DFT results

* KTe (dipotassium ditelluride) (space group Pbam, #55), -2.4% biaxial strain in (001), no Poisson relaxation: HSE06 theoretical min. direct gap 1.692 eV
* L21 NbFe2Al, +2% biaxial strain in (110), no Poisson relaxation: LC-ωPBE theoretical min. direct gap 5.524 eV, E_strained − E_unstrained 18.67 meV atom⁻¹, average in-plane stress (tensile positive) 12.49 GPa
* PbZnSe2 (space group Cm, #8): BEEF-vdW theoretical min. direct gap 1.525 eV
* Sn3Zn3Te5Se (space group Cm): vdW-DF2 theoretical min. direct gap 0.561 eV
* ScGa2AlN4 (space group Pmm2, #25), [100] axis strained by +3%, remaining dimensions unchanged: HSE06 theoretical min. direct gap 3.852 eV
* Li2InI3 (space group P-4m2), at 4 GPa: r²SCAN theoretical min. direct gap 3.251 eV
* K4SeSO6 (space group P3m1, #156), (0001) in-plane biaxial strain of -3%: HSE06 theoretical min. direct gap 5.904 eV
* RbNaZn2As2 (space group P-3m1, #164): PBEsol+D3 theoretical min. direct gap 0.563 eV
* Ba3TiSn2O9 (space group P-3m1, #164): HSE06 theoretical min. direct gap 4.591 eV
* Ba2MgB2O6 (space group R-3m, #166): HSE06 theoretical min. direct gap 6.636 eV
* Sr4Ti3O10 (space group I4/mmm, #139), (110) in-plane biaxial strain of +1.6%: revM06 theoretical min. direct gap 5.645 eV
* Li5HF4 (space group R-3m), +1% biaxial strain in the (0001) plane: RS-DDH theoretical min. direct gap 9.292 eV
* vacancy-ordered double perovskite Cs2SnBr6 (space group Fm-3m): HSE06 theoretical min. direct gap 2.731 eV
* Ca4Bi6O13 (space group Amm2, #38), at 5 gigapascals: HSE06 theoretical min. direct gap 2.905 eV; vs experiment: Ca4Bi6O13 (Amm2) at ambient pressure: band gap 2.82 eV (powder, diffuse reflectance)
* W3MoS2Se6 (space group P3m1), +1.5% biaxial strain in the (0001) plane, other dimensions held: GFN1-xTB (tight binding) (remark: doubtful: it relaxed to a cell whose proportions differ from the given one's by over 8%) theoretical min. direct gap 0.953 eV
* B1 aluminum nitride, (110) in-plane biaxial strain of -2%: HSE06 theoretical min. direct gap 7.620 eV; vs experiment: AlN (F-43m): smallest direct gap 5.93 eV (film, spectroscopic ellipsometry)
* RbSrCaO6I (space group R3, #146), at 2.5 gigapascals: PBEsol0 theoretical min. direct gap 6.100 eV
* Ba3B2Sn3O12 (space group P-62m, #189), constrained to the Ba3B2Ti3O12 lattice: LDA theoretical min. direct gap 3.405 eV
* Cs2AuAs (space group Cmcm, #63), at 6 gigapascals: PBEsol+D3+SOC theoretical min. direct gap 0.541 eV
* NbIrAgAl (space group F-43m, #216): HSE06 (remark: doubtful) theoretical min. direct gap 1.350 eV
* LiTaIrGa (space group F-43m, #216), constrained to the LiTaIrAl lattice: HSE06 theoretical min. direct gap 2.099 eV
* In4C2SSe (space group I-4): HSE12s theoretical min. direct gap 1.365 eV, directional harmonic mean hole mass ⟨1/m_h*⟩⁻¹ 0.232 m_e
* Sc4GeO8 (space group C2/m): r2SCANh theoretical min. direct gap 5.117 eV
* CdPb2S3 (space group Immm, #71): GW (G₀W₀@r2SCAN) theoretical min. direct gap 1.804 eV